Compound  Space group  System  Functional  Remark  Result  lab value
Mo<sub>2</sub>V<sub>2</sub>Se<sub>7</sub>Te  No. 8  Cr replacing vanadium (Cr<sub>V</sub>) (next to 4 Se and 2 Te), 1/4 substitution  rVV10  -  density of states N(E) averaged over approximately E<sub>F</sub> ± 0.4 eV 0.318 states/eV per atom; electron spin polarization in an energy window around E<sub>F</sub> -33.38 %; total spin magnetic moment of the cell 2.761 μ_B; largest on-site spin moment 1.605 μ_B  -
Mg<sub>3</sub>Cd<sub>3</sub>STe<sub>5</sub>  No. 156  neutral vacancy on the Cd sublattice (V<sub>Cd</sub>) (next to 3 S and 1 Te), 48-atom host supercell  DFT-HSE06  doubtful: the moment doesn't fit the electron count, so bands are partly filled on this k-mesh  calculated width of the largest electronic gap close to E<sub>F</sub> 1.693 eV; calculated E<sub>gap</sub> (HOMO-LUMO) 0.000 eV; total spin magnetic moment of the cell 1 μ_B; largest on-site spin moment 0.543 μ_B  -
(001)-oriented MnPt<sub>6</sub>Ni<sub>5</sub> surface  No. 10  19.4 Å thick film  DFT-HSE06  -  density of states N(E) averaged over approximately E<sub>F</sub> ± 0.2 eV 0.288 states/eV per atom; electron spin polarization in an energy window around E<sub>F</sub> -13.64 %; largest on-site spin moment 4.184 μ_B  -
MgRh<sub>2</sub>PdB  No. 123  neutral B on the Pd site (B<sub>Pd</sub>), 30-atom host supercell  r²SCAN+SOC  -  density of states N(E) averaged over approximately E<sub>F</sub> ± 0.4 eV 0.602 states/eV per atom  -
KTl2AgH4  Imm2  -  DFT-PBEsol  -  highest Γ-point phonon frequency of the simulation cell 1271 1/cm; median of the energy distribution of optical transitions 3.252 eV  -
HfSnO<sub>4</sub>  No. 47  neutral vacancy on the O sublattice (V<sub>O</sub>) (next to 1 Hf and 2 Sn), 24-atom supercell, elemental reference states  optB86b-vdW  doubtful: it includes the strain energy of another functional's geometry  formation energy 4.65 eV  -
Co3Se4O10Cl2  C2/m  neutral H interstitial, 38-atom cell  PBE0  -  calculated width of the largest electronic gap close to E<sub>F</sub> 3.177 eV; calculated E<sub>gap</sub> (HOMO-LUMO) 3.177 eV; total spin magnetic moment of the cell 17 μ_B; largest on-site spin moment 2.687 μ_B  -
BaNiGe  Pnma  (100) surface, 11.7 Å film  DFT-HSE06  doubtful: it includes the strain energy of another functional's geometry  surface energy γ 0.71 J/m^2  -
(10-11)-oriented BaGa<sub>2</sub>Ge<sub>2</sub> surface  No. 164  6.7 Å thick film  DFT-PBEsol  doubtful  WF 3.49 eV  -
LaFe<sub>4</sub>Al<sub>8</sub>  No. 139  neutral vacancy on the Fe sublattice (V<sub>Fe</sub>), 26-atom host supercell  DFT-PBEsol  -  density of states N(E) averaged over approximately E<sub>F</sub> ± 0.4 eV 0.639 states/eV per atom; electron spin polarization in an energy window around E<sub>F</sub> -27.42 %; total spin magnetic moment of the cell 9.063 μ_B; largest on-site spin moment 1.629 μ_B  -
Fe<sub>4</sub>AlSi<sub>3</sub>  No. 123  -  DFT-r2SCAN  -  unit cell dimension a 3.883 Å; unit-cell parameter c 5.505 Å  -
Co<sub>2</sub>NiCu<sub>2</sub>  No. 107  -  DFT-HSE06  doubtful: the cells may be in different spin or electronic states, so their differences needn't come from the stated change  density of states N(E) averaged over approximately E<sub>F</sub> ± 0.2 eV 0.266 states/eV per atom; electron spin polarization in an energy window around E<sub>F</sub> -21.87 %; largest on-site spin moment 2.120 μ_B  -
Rh<sub>4</sub>Cu<sub>5</sub>  No. 139  -  HSE03  -  density of states N(E) averaged over approximately E<sub>F</sub> ± 0.4 eV 0.769 states/eV per atom  -
Sr<sub>3</sub>Mg<sub>4</sub>Au<sub>4</sub>  No. 71  Ni replacing Au (Ni<sub>Au</sub>) (9-fold site), 1/12 substitution  DFT-r2SCAN  -  density of states N(E) averaged over approximately E<sub>F</sub> ± 0.4 eV 0.465 states/eV per atom  -
Pd3In  P63/mmc  (0001) surface, 20.4 Å film  DFT-HSE06  -  density of states N(E) averaged over approximately E<sub>F</sub> ± 0.2 eV 0.302 states/eV per atom  -
Na<sub>2</sub>AgCl<sub>3</sub>  No. 71  -  PBEsol+D3(BJ)  -  effective mass of electrons 0.37 m_e  -
WTiMo2Se8  Pmm2  neutral Mo interstitial, 24-atom cell, from the pure elements  SevenNet-0 (machine-learned potential)  doubtful: it includes the strain energy of another functional's geometry  formation energy 2.86 eV  -
In<sub>3</sub>Al<sub>3</sub>B<sub>2</sub>N<sub>8</sub>  No. 35  Sn replacing In (Sn<sub>In</sub>) (site 2 of 2), 1/6 substitution  DFT-HSE06  doubtful: a hybrid seldom loses a moment, so this one has probably kept a false state from its start  calculated width of the largest electronic gap close to E<sub>F</sub> 1.355 eV; calculated E<sub>gap</sub> (HOMO-LUMO) 0.000 eV; total spin magnetic moment of the cell 0.000 μ_B; largest on-site spin moment 0.000 μ_B  -
CaTi<sub>2</sub>Ir<sub>2</sub>  No. 139  -  TASK  -  calculated energy gap 0.00 eV  -
Ag<sub>4</sub>CdGe<sub>2</sub>S<sub>7</sub>  No. 9  Br replacing S (Br<sub>S</sub>) (site 6 of 7), 1/14 substitution  DFT-PBEsol  doubtful: the moment doesn't fit the electron count, so bands are partly filled on this k-mesh  total spin magnetic moment of the cell 0.889 μ_B; largest on-site spin moment 0.163 μ_B  -
TiTe4  P4/mcc  -  DFT-HSE06  -  density of states N(E) averaged over approximately E<sub>F</sub> ± 0.4 eV 0.189 states/eV per atom  -
EuSe<sub>2</sub>  No. 71  -  SOGGA  -  magnetic moment per atom 2.00 Bohr magnetons per atom  EuSe2 (tetragonal, I4/mcm): saturation moment per atom 2.333 μB (single crystal, in a saturating field, 2 K, isothermal magnetisation)
AgCuIn<sub>2</sub>TeS<sub>3</sub>  No. 8  -  r²SCANh  -  calculated energy gap 0.78 eV  -
YGa6AlN8  P-42m  neutral Al interstitial, 32-atom cell  vdW-DF-cx  -  calculated E<sub>gap</sub> (HOMO-LUMO) 0.000 eV  -
Cd5ZnSe5Te  P3  neutral Cd vacancy (site 1 of 3), 36-atom cell, from the pure elements  DFT-r2SCAN  -  formation energy 3.42 eV  -
(101)-oriented BaIr<sub>2</sub>B<sub>2</sub> surface  No. 139  11.1 Å thick film  HSEsol  -  density of states N(E) averaged over approximately E<sub>F</sub> ± 0.2 eV 0.329 states/eV per atom  -
(110)-oriented Ti<sub>4</sub>WCo<sub>3</sub> surface  No. 123  4.3 Å thick film  r²SCAN+rVV10  -  surface energy γ 2.42 J/m^2  -
In<sub>8</sub>P<sub>3</sub>As<sub>5</sub>  No. 160  -  DFT-HSE06  -  calculated width of the largest electronic gap close to E<sub>F</sub> 0.617 eV; calculated E<sub>gap</sub> (HOMO-LUMO) 0.617 eV  -
BaSc<sub>2</sub>Pt<sub>2</sub>  No. 139  neutral Sc on the Ba site (Sc<sub>Ba</sub>), 25-atom host supercell  DFT-r2SCAN  -  average outward movement of the atoms coordinating the defect site -0.069 Å; max. displacement of host atoms 0.077 Å  -
MnAu5Cu  P4/mmm  neutral Cu vacancy, 28-atom cell, from the pure elements  DFT-PBEsol  -  formation energy 0.53 eV  -
MgCd7SSe7  P3m1  -  DFT-HSE06  -  calculated width of the largest electronic gap close to E<sub>F</sub> 1.671 eV; calculated E<sub>gap</sub> (HOMO-LUMO) 1.671 eV  -
LaBiFe<sub>2</sub>O<sub>6</sub>  No. 155  -  MACE-MPA-0 (machine-learned potential)  -  highest Γ-point phonon frequency of the simulation cell 478.7 1/cm  -